Simulation summary

We ran DFT (PBEsol) on Ti2ZnN MAX phase (compare: structure) and found that its PBEsol equilibrium volume is 12.75 Å^3/atom and its PBEsol formation energy is -1.137 eV atom⁻¹.

When TiCoB (P-62m, no. 189) (compare: mixture) is calculated with DFT (PBEsol), the PBEsol equilibrium volume is 9.97 Å^3/atom and the PBEsol formation energy is -0.775 eV atom⁻¹.

When ScCo2B2 (I4/mmm, no. 139) (compare: mixture) is calculated with DFT (PBEsol), the PBEsol equilibrium volume is 9.91 Å^3/atom and the PBEsol formation energy is -0.683 eV atom⁻¹.

We ran DFT (PBEsol) on Al4SiC4 (P63mc) (compare: mixture) and found that its PBEsol equilibrium volume is 11.21 Å^3/atom and its PBEsol formation energy is -0.084 eV atom⁻¹. In the lab, Al4SiC4 (P63mc) shows a volume of 11.20 Å³/atom (298 K, diffraction).

We ran DFT (PBEsol) on PbBe(OH)4 (P21, no. 4) (compare: mixture) and found that its PBEsol equilibrium volume is 9.01 Å^3/atom and its PBEsol formation energy is -1.408 eV atom⁻¹.

We ran DFT (PBEsol) on LiH6AsO6 (R3, no. 146) (compare: mixture) and found that its PBEsol equilibrium volume is 7.25 Å^3/atom and its PBEsol formation energy is -1.274 eV atom⁻¹.

We ran DFT (PBEsol) on Ra2GdBiO6 (Fm-3m) (compare: elements) and found that its PBEsol equilibrium volume is 16.41 Å^3/atom, its PBEsol formation energy is -2.426 eV atom⁻¹ and its maximum local magnetic moment (PBEsol) is 6.74 Bohr magnetons.

When LiPtAl2 (Fm-3m, no. 225) (compare: mixture) is calculated with DFT (PBEsol), the PBEsol equilibrium volume is 13.76 Å^3/atom and the PBEsol formation energy is -0.829 eV atom⁻¹. Measurements on LiPtAl2 (Fm-3m) find a volume of 13.44 Å³/atom (diffraction).

We ran DFT (PBEsol) on NaInF4 (I41/amd, no. 141) (compare: structure) and found that its PBEsol equilibrium volume is 12.10 Å^3/atom and its PBEsol formation energy is -2.594 eV atom⁻¹.

When LiCu2Si (Fm-3m, no. 225) (compare: elements) is calculated with DFT (PBEsol), the PBEsol equilibrium volume is 11.45 Å^3/atom and the PBEsol formation energy is -0.252 eV atom⁻¹. In experiments on LiCu2Si (Fm-3m), the volume is 12.04 Å³/atom (diffraction).

We ran DFT (PBEsol) on Pb2S3 (Pnma, no. 62) (compare: mixture) and found that its PBEsol equilibrium volume is 25.07 Å^3/atom and its PBEsol formation energy is -0.296 eV atom⁻¹.

When YBeScO4 (Pnma, no. 62) (compare: mixture) is calculated with DFT (PBEsol), the PBEsol equilibrium volume is 11.49 Å^3/atom and the PBEsol formation energy is -3.389 eV atom⁻¹.

We ran DFT (PBEsol) on anti-bixbyite Be3P2 (compare: elements) and found that its PBEsol equilibrium volume is 13.00 Å^3/atom and its PBEsol formation energy is -0.244 eV atom⁻¹.

When Mg3BeSe4 (I-42m) (compare: mixture) is calculated with DFT (PBEsol), the PBEsol equilibrium volume is 23.53 Å^3/atom and the PBEsol formation energy is -1.081 eV atom⁻¹.

When epsilon-TiH2 (compare: elements) is calculated with DFT (PBEsol), the PBEsol equilibrium volume is 6.96 Å^3/atom and the PBEsol formation energy is -0.595 eV atom⁻¹. As measured, it has a volume of 7.25 Å³/atom (diffraction) and a formation enthalpy of -144.3 kJ/mol (298.15 K).

When MgRh2H6 (I4/mmm, no. 139) (compare: mixture) is calculated with DFT (PBEsol), the PBEsol equilibrium volume is 8.58 Å^3/atom and the PBEsol formation energy is -0.139 eV atom⁻¹.

We ran DFT (PBEsol) on Hf3GeO8 (Pca21, no. 29) (compare: mixture) and found that its PBEsol equilibrium volume is 10.62 Å^3/atom and its PBEsol formation energy is -3.078 eV atom⁻¹.

We ran DFT (PBEsol) on SrBe2CrN4 (P31c) (compare: mixture) and found that its PBEsol equilibrium volume is 11.93 Å^3/atom and its PBEsol formation energy is -0.895 eV atom⁻¹.

We ran DFT (PBEsol) on Heusler ScPt2Al (compare: mixture) and found that its PBEsol equilibrium volume is 15.77 Å^3/atom and its PBEsol formation energy is -1.114 eV atom⁻¹.

We ran DFT (PBEsol) on LiOCN (R3m, no. 160) (compare: mixture) and found that its PBEsol equilibrium volume is 10.76 Å^3/atom and its PBEsol formation energy is -0.999 eV atom⁻¹.

We ran DFT (PBEsol) on CsCuF3 (Pbcn, no. 60) (compare: structure) and found that its PBEsol equilibrium volume is 18.24 Å^3/atom, its PBEsol formation energy is -2.040 eV atom⁻¹ and its maximum local magnetic moment (PBEsol) is 0.68 Bohr magnetons.

When Ruddlesden-Popper Ba2PbO4 (I4/mmm) (compare: elements) is calculated with DFT (PBEsol), the PBEsol equilibrium volume is 17.47 Å^3/atom and the PBEsol formation energy is -2.066 eV atom⁻¹. Experimentally, it has a volume of 17.44 Å³/atom (diffraction).